First-principles data

We ran DFT (r2SCAN) on hexagonal chromium(II) selenide (CrSe) (P63/mmc, #194) (remark: not the ground state) and found that its V/N is 19.3 Å³ per atom. In the lab, it shows a volume of 17.69 Å³/atom (diffraction).

When rhombohedral WNb2TaO6 (R3, #146) is calculated with DFT (r2SCAN), the V/N is 11.3 Å³ per atom.

We ran MACE-MPA-0 (machine-learned potential) on orthorhombic ordered Cd0.5Hg0.25Zn0.25Se0.25S0.75 (Pmm2, #25) and found that its V/N is 25.8 Å³ per atom.

When hexagonal NaBrF2 (P63/mmc, #194) (at 16 GPa) is calculated with hybrid DFT (HSE06), the V/N is 13.8 Å³ per atom.

We ran hybrid DFT (HSE06) on rhombohedral B5P3Sb2 (R3m, #160) ((0001)-plane biaxial strain: +2%) and found that its V/N is 14.5 Å³ per atom.

We ran DFT (r2SCAN) on orthorhombic ordered Ba0.5Sr0.5GaSi (Pmm2, #25) and found that its V/N is 25.4 Å³ per atom.

We ran DFT (r2SCAN) on monoclinic K3GeSe3 (C2/m, #12) ((010)-plane biaxial strain: -1.2%) and found that its V/N is 31.2 Å³ per atom.

We ran SevenNet-0 (machine-learned potential) on NiAs-type niobium monosulfide (P63/mmc, #194) and found that its V/N is 15.9 Å³ per atom. In the lab, it shows a volume of 15.42 Å³/atom (diffraction).

When monoclinic Pt2SnS2Se4 (C2/m, #12) is calculated with rVV10, the V/N is 22.5 Å³ per atom.

We ran r2SCAN+D3(BJ) on orthorhombic barium thiosilicate (Ba2SiS4) (Ama2, #40) and found that its V/N is 28.0 Å³ per atom.

We ran optB88-vdW on Nb6MoSn (Pm-3) and found that its V/N is 18.4 Å³ per atom.

We ran r2SCAN+rVV10 on rhombohedral GaAuO2 (R-3m, #166) (at 10 GPa) and found that its V/N is 11.3 Å³ per atom.

When trigonal Zn5MgO6 (P-3m1, #164) (at 3 GPa) is calculated with DFT (r2SCAN), the V/N is 9.5 Å³ per atom.

When rhombohedral ordered W0.75Mo0.25 (R-3m, #166) is calculated with HISS, the V/N is 15.6 Å³ per atom.

We ran optB86b-vdW on monoclinic GaIn2AsPSb (Cm, #8) and found that its V/N is 27.9 Å³ per atom.

When Ta3Ga3B (Imm2) is calculated with DFT-PBEsol, the V/N is 14.4 Å³ per atom.

When tetragonal CaMgTe2 (P4/mmm, #123) is calculated with DFT (LDA), the V/N is 28.2 Å³ per atom.

When rhombohedral VSr3PO8 (R3m, #160) (at 2.5 GPa) is calculated with vdW-DF-cx, the V/N is 13.0 Å³ per atom.

When monoclinic TaTl2AgO4 (Cm, #8) is calculated with hybrid DFT (HSE06), the V/N is 19.8 Å³ per atom.

We ran hybrid DFT (HSE06) on hexagonal indium(I) chloride (InCl) (P63/mmc, #194) and found that its V/N is 41.3 Å³ per atom. In experiments on InCl (P213), the volume is 29.56 Å³/atom (diffraction).

We ran r2SCAN+D3(BJ) on monoclinic InSb3SSe5 (Cm, #8) and found that its V/N is 26.4 Å³ per atom.

We ran DFT (r2SCAN) on KTlS3 (Cmc21) and found that its V/N is 27.0 Å³ per atom.

When monoclinic Ga2Na2O2SSe (Pm, #6) is calculated with DFT (r2SCAN), the V/N is 19.1 Å³ per atom.

When tetragonal Al2RuTi3 (P4/mmm, #123) is calculated with DFT (r2SCAN), the V/N is 15.4 Å³ per atom.

When orthorhombic Ni2MgAs2 (Fmmm, #69) is calculated with PET-OMat-S (machine-learned potential), the V/N is 15.8 Å³ per atom.

When tetragonal AuPdSrSi2 (I-4m2, #119) ([110] axis strained uniaxially by -2.4%) is calculated with hybrid DFT (HSE06), the V/N is 19.0 Å³ per atom.

We ran optB86b-vdW on Zr2SbP (P63/mmc) and found that its V/N is 21.1 Å³ per atom.

We ran DFT-PBEsol on triclinic Zn2Mg4Te3S3 (P1, #1) and found that its V/N is 25.9 Å³ per atom.

We ran DFT (r2SCAN) on orthorhombic Al2GaPAs2 (Immm, #71) and found that its V/N is 17.7 Å³ per atom.

When orthorhombic NiLaO3 (Imma, #74) is calculated with hybrid DFT (HSE06), the V/N is 11.0 Å³ per atom. Experiment gives NiLaO3 (R-3c) a volume of 11.30 Å³/atom (diffraction).

We ran optB88-vdW on rhombohedral KScSe2 (R3m, #160) and found that its V/N is 28.7 Å³ per atom.

When tetragonal ordered Zr0.5Ti0.5C (P4/mmm, #123) is calculated with r2SCAN+D3(BJ)-ATM, the V/N is 11.6 Å³ per atom.